When Ag2Rh5 (#139) (+1% uniaxial strain parallel to [001]) is calculated with DFT (r2SCAN), the lowest Γ-point phonon frequency excluding acoustic modes (imaginary reported as negative) is 63.40 cm^-1.

When chalcopyrite CuInSe2 (I-42d) (+0.8% uniaxial strain along [110]) is calculated with DFT (r2SCAN) (remark: without LO-TO splitting), the maximum zone-center phonon frequency (no LO-TO splitting) is 209 cm^-1. As measured, unstrained CuInSe2 (I-42d) has a highest zone-centre phonon of 212 cm⁻¹ (unpolarised far-infrared reflectivity).

We ran DFT (PBEsol) on pyrochlore LHO and found that its low-frequency dielectric constant is 27.8. Experiment gives La2Hf2O7 (pyrochlore, Fd-3m) a static permittivity of 22 (298 K, approximate, 25 nm epitaxial film on Si(001), high frequency, C-V accumulation capacitance).

We ran DFT (r2SCAN) on rutile tin(IV) oxide ((100) plane strained biaxially by -3.6%, remaining dimensions unchanged) and found that its E_strain is 50.67 meV/atom and its mean biaxial stress (tension positive) is -19.11 GPa.